Simulation summary

1. (010) monoclinic KAuCdS2 surface [No. 13], 21.4 Å film: r²SCAN specific surface energy 0.51 J m-2
2. monoclinic NbWPd2Si2 [No. 11]: SevenNet-0 (machine-learned potential) mean atomic volume 15.0 Å³/atom
3. Ti2NbCo6Al3 [Pmm2], Mg substituting for Ti (next to 4 Al and 8 Co), 1 in 8: r²SCAN lattice parameter along the a axis 3.797 Å, lattice parameter b 3.920 Å, c 10.05 Å, ⟨d_NN⟩ (dopant site, 12-fold coordination) 2.599 Å, relative change in volume per atom -0.026 %
4. Pt6AuIn [P4/mmm], neutral C interstitial, 32-atom cell: mBEEF density of states within about 0.4 eV of the Fermi energy 0.785 states/eV per atom
5. CsLi2Br3 [P-4m2], I substituting for Br (4-fold site), 1 in 24: LDA (remark: doubtful: it includes the strain energy of another functional's geometry) ΔE_sub 0.65 eV
6. (10-10) hexagonal MgCuP surface [No. 186], 13.7 Å film: r2SCAN+rVV10 work function Φ 4.62 eV
7. monoclinic TaNb2W3 [No. 10]: PET-MAD-S 1.6 (machine-learned potential) mean atomic volume 16.9 Å³/atom
8. orthorhombic K7TaAs4 [No. 31], neutral Va_As (6-fold site), 24-atom cell: r²SCAN calculated largest energy gap near the Fermi level 0.332 eV, calculated highest occupied to lowest unoccupied eigenvalue gap 0.294 eV; vs lab value: undoped K7TaAs4 (Pmn21): band gap = 1.8 eV
9. AgP2VS6, Zn_P in a sheet, 1 in 4: HSE06 (remark: not the ground state) ionization potential 6.44 eV
10. (110) cubic TiPdNiSn surface [No. 216], 6.6 Å film: r2SCAN-L work function Φ 4.39 eV
11. monoclinic Ti5NbC3 [No. 12], Hf_Ti (site 2 of 4), 1 in 20: HSE06 density of states within about 0.4 eV of the Fermi energy 0.402 states/eV per atom
12. (100) tetragonal Cd2SnSiAs4 surface [No. 82], 12.0 Å film: PBEsol electron affinity (EA) 4.10 eV
13. monoclinic Y4Co4InGa [No. 5]: MS-B86bl (remark: doubtful: it includes the strain energy of another functional's geometry) formation enthalpy -0.33 eV atom⁻¹
14. tetragonal InAl2BN4 [No. 111], neutral Al_In, 32-atom cell: HSE06 calculated largest energy gap near the Fermi level 3.591 eV, calculated highest occupied to lowest unoccupied eigenvalue gap 3.591 eV
15. tetragonal NbW8 [No. 139]: WC (remark: doubtful: it includes the strain energy of another functional's geometry) formation enthalpy -0.03 eV atom⁻¹
16. Mo6Ag [Fmmm], (100) surface, 7.8 Å film: PBEsol specific surface energy 3.00 J m-2
17. (11-20) trigonal Co6PdNi surface [No. 156], 5.0 Å film: r²SCAN work function Φ 4.53 eV
18. Sc2O2ClBr, Te_Br in a sheet, 1 in 4: HSEsol (remark: doubtful) electron affinity (EA) 5.78 eV
19. rhombohedral Y2Hf3Zn2 [No. 160], Hg_Zn (next to 4 Hf, 4 Y and 3 Zn), 1 in 8: r²SCAN density of states within about 0.4 eV of the Fermi energy 0.662 states/eV per atom
20. orthorhombic CeCoSi2 [No. 63], Ga_Si (3-fold site), 1 in 16: r²SCAN lattice parameter along the a axis 4.055 Å, lattice parameter b 16.42 Å, c 4.016 Å, ⟨d_NN⟩ (dopant site, 3-fold coordination) 2.420 Å, relative change in volume per atom 0.658 %
21. rhombohedral In5Ga2As2Sb5 [No. 160], neutral Va_In (site 4 of 5), 42-atom cell: LDA density of states within about 0.4 eV of the Fermi energy 0.220 states/eV per atom
22. monoclinic Sc5CCl8 [No. 12], N_Cl (site 2 of 4), 1 in 16: LDA density of states within about 0.4 eV of the Fermi energy 0.384 states/eV per atom
23. monoclinic SnGeO3 [No. 14]: vdW-DF3-opt2 calculated E_g 1.83 eV
24. tetragonal NaAlSi [No. 129], Ge_Si, 1 in 8: PBEsol ΔE_sub -0.29 eV